Calculated properties

At the PET-OMAD-S (machine-learned potential) level, CdPb3S3Se (No. 47) shows a lowest ω_opt(Γ) (< 0 if imaginary) of 24.63 1/cm.
At the r²SCAN level, Ga7P2As2Sb3 (I-4m2) shows a lowest ω_opt(Γ) (< 0 if imaginary) of 43.53 1/cm, an average lattice thermal conductivity at room temperature of 18.14 W/mK, a lattice thermal conductivity perpendicular to the c axis at room temperature of 21.84 W/mK and an orientation-averaged phonon thermal conductivity at room temperature for isotopically pure material of 18.52 W/mK.
At the Stillinger-Weber (force field) level, ordered Cd0.6Zn0.4S0.2Se0.8 (No. 160) shows a lowest ω_opt(Γ) (< 0 if imaginary) of 42.00 1/cm.
According to r²SCAN, ZnMoO4 (zinc molybdate) (No. 88) (external pressure of 4 GPa) has a lowest ω_opt(Γ) (< 0 if imaginary) of -42.03 1/cm.
At the r²SCAN level, SrZn2F6 (C2/m) (+2.4% biaxial strain in the (001) plane) shows a lowest ω_opt(Γ) (< 0 if imaginary) of 78.91 1/cm, an orientationally averaged electronic relative permittivity ε_r,∞ of 2.136 and a long-wavelength index of refraction (isotropic average) of 1.462.
According to GGA-PBEsol, M'-lutetium tantalate (No. 13) ((100)-plane biaxial strain: -1.2%) has a lowest ω_opt(Γ) (< 0 if imaginary) of 104.9 1/cm, an orientationally averaged electronic relative permittivity ε_r,∞ of 4.849 and a long-wavelength index of refraction (isotropic average) of 2.202. As measured, unstrained LuTaO4 (M'-type fergusonite, P2/a, P2/c) has an electronic permittivity of 4.18 (ceramic, 300 K, infrared reflectivity fit).
According to r²SCAN, Pb3SnO6 (No. 148) (external pressure of 3 GPa) has a lowest ω_opt(Γ) (< 0 if imaginary) of 55.70 1/cm.
At the GGA-PBEsol level, CaIn2SnO6 (No. 146) ((10-10)-plane biaxial strain: +1.5%) shows a lowest ω_opt(Γ) (< 0 if imaginary) of 126.8 1/cm, an orientationally averaged electronic relative permittivity ε_r,∞ of 4.600 and a long-wavelength index of refraction (isotropic average) of 2.145.